{"formula": "6H-silicon carbide", "sg": "No. 186", "xc": "HSE", "theoretical band gap [eV]": 2.94, "measured": "band gap = 3.0 eV (6H, indirect)"}
{"formula": "EuC2 (europium dicarbide)", "sg": "No. 15", "xc": "AM05+U", "density of states within about 0.2 eV of the Fermi level [states/eV per atom]": 0.435, "spin polarisation near the Fermi level [%]": 90.76, "largest spin moment on one atom [μB]": 6.644}
{"formula": "Mg3P2O8", "sg": "No. 64", "case": "-1% biaxial strain in the (001) plane", "xc": "r²SCAN", "energy relative to the unstrained cell [meV/atom]": 1.946, "mean in-plane stress, positive in tension [GPa]": -2.797}
{"formula": "pyrochlore Lu2V2O7", "sg": "Fd-3m", "case": "spins ferromagnetic", "xc": "r2SCAN-L", "density of states within about 0.4 eV of the Fermi level [states/eV per atom]": 0.287, "spin polarisation near the Fermi level [%]": 99.31, "largest spin moment on one atom [μB]": 0.990, "measured": "Lu2V2O7 (Fd-3m): ordered moment = 0.95 μB (powder, for V, 5 K, SQUID saturation moment per V)"}
{"formula": "cadmium zinc selenide CdZn3Se4", "sg": "No. 115", "xc": "BLYP", "shear modulus (Hill average) [GPa]": 20.14, "Young's modulus (Hill average) [GPa]": 53.70, "elastic constant C11 [GPa]": 89.62, "elastic constant C12 [GPa]": 25.59, "elastic constant C13 [GPa]": 45.04}
{"formula": "SrHfO3 (strontium hafnate)", "sg": "No. 167", "xc": "DFT-LDA", "volume [Å³ per atom]": 13.1}
{"formula": "SiF4", "sg": "C2/c", "case": "-1% biaxial strain in the (001) plane", "xc": "HSE06+BSE", "binding energy of the lowest direct exciton [eV]": 3.268, "energy of the lowest bright exciton [eV]": 8.120, "refractive index at 589 nm with excitons": 1.362}
{"formula": "indium scandium aluminum nitride InScAl2N4", "sg": "No. 119", "xc": "SCAN", "theoretical smallest direct gap [eV]": 2.629}
{"formula": "indium gallium phosphide InGa3P4", "sg": "No. 156", "case": "-2% biaxial strain in the (10-10) plane", "xc": "GFN1-xTB (tight binding)", "volume [Å³ per atom]": 22.6}
{"formula": "CsGeI2Br", "sg": "No. 47", "xc": "optB88-vdW", "shear modulus (Hill average) [GPa]": 9.59, "Young's modulus (Hill average) [GPa]": 24.83, "Poisson's ratio (Hill average)": 0.295, "longitudinal speed of sound in a polycrystal [km/s]": 2.716, "transverse speed of sound in a polycrystal [km/s]": 1.464}
{"formula": "vanadium titanium carbide V4TiC5", "sg": "No. 166", "case": "at 3 GPa", "xc": "r²SCAN", "density of states within about 0.2 eV of the Fermi level [states/eV per atom]": 0.393}
{"formula": "La2PdNiBi2", "sg": "P-6m2", "xc": "PET-OMat-S (machine-learned potential)", "shear modulus (Hill average) [GPa]": 21.94, "Young's modulus (Hill average) [GPa]": 59.48, "elastic constant C11 [GPa]": 115.0, "elastic constant C12 [GPa]": 87.01, "elastic constant C13 [GPa]": 44.76, "elastic constant C33 [GPa]": 74.17}